{"formula": "Ge₂N₄Si", "sg": "P2₁/m", "case": "(001) plane strained biaxially by +3%", "xc": "MACE-MPA-0 (machine-learned potential)", "energy relative to the unstrained cell [meV/atom]": 21.41, "mean in-plane stress, positive in tension [GPa]": 9.079}
{"formula": "AlInN₃Sc", "sg": "Cm", "case": "(001) plane strained biaxially by -2.4%", "xc": "r2SCAN+rVV10", "calculated smallest direct gap [eV]": 2.190}
{"formula": "CrN₂Nb", "sg": "Imma", "xc": "DFT-PBEsol", "density [g/cm³]": 7.497, "mean distance to the nearest neighbour [Å]": 2.089, "lattice constant a [Å]": 6.047, "lattice constant b [Å]": 8.529, "lattice constant c [Å]": 5.942}
{"formula": "C₂SiZr", "sg": "P6₃mc", "xc": "WC", "formation energy [eV per atom]": 0.01}
{"formula": "CGe", "sg": "F4̄3m", "case": "constrained to the SiC lattice", "xc": "SCAN", "calculated smallest direct gap [eV]": 5.228}
{"formula": "Co₂Cu", "sg": "I4/mmm", "xc": "DFT-PBE", "volume [Å³ per atom]": 11.3}
{"formula": "InScY4N6", "sg": "P-6m2", "xc": "rVV10", "remark": "doubtful: it includes the strain energy of another functional's geometry", "formation energy [eV per atom]": -1.43}
{"formula": "rock-salt OSr", "xc": "DFT-PBEsol", "shear modulus (Hill average) [GPa]": 59.46, "Young's modulus (Hill average) [GPa]": 147.3, "elastic constant C11 [GPa]": 185.5, "elastic constant C12 [GPa]": 47.95, "elastic constant C44 [GPa]": 53.95, "expt.": "shear modulus = 60.7 GPa (240 K, Hill average of single-crystal elastic constants), Young's modulus = 143 GPa (cubic, polycrystal, 293 K, isotropic average from single-crystal data), C11 = 170 GPa (298 K), C12 = 46 GPa (rocksalt), C44 = 55.6 GPa (rocksalt)"}
{"formula": "MoO₉W₂", "sg": "Cmmm", "case": "under biaxial strain of +1.6% in the (100) plane, other dimensions fixed", "xc": "DFT-PBE", "remark": "doubtful: the gap is so narrow that the bands may be inverted", "mean electron effective mass [electron masses]": 0.23}
{"formula": "Ge₂Pt", "sg": "Pnnm", "case": "(001) plane strained biaxially by +2%", "xc": "DFT-PBEsol", "calculated band gap [eV]": 0.00, "expt.": "unstrained Ge2Pt (Pnnm): band gap = 0 eV (metallic, no gap)"}
{"formula": "triphylite (FeLiO₄P)", "case": "(001) plane strained biaxially by -1%", "xc": "PET-OMat-S (machine-learned potential)", "remark": "not the ground state", "volume [Å³ per atom]": 10.6, "expt.": "unstrained FeLiO4P (Pnma): volume = 10.40 Å³/atom (293 K, diffraction)"}
{"formula": "Na2Zn2CSe", "sg": "P4mm", "case": "-2.4% uniaxial strain along [001]", "xc": "DFT-PBEsol", "hole mass (harmonic mean over directions) [m_e]": 0.797, "energy relative to the unstrained cell [meV/atom]": 1.715, "uniaxial stress, positive in tension [GPa]": -0.949}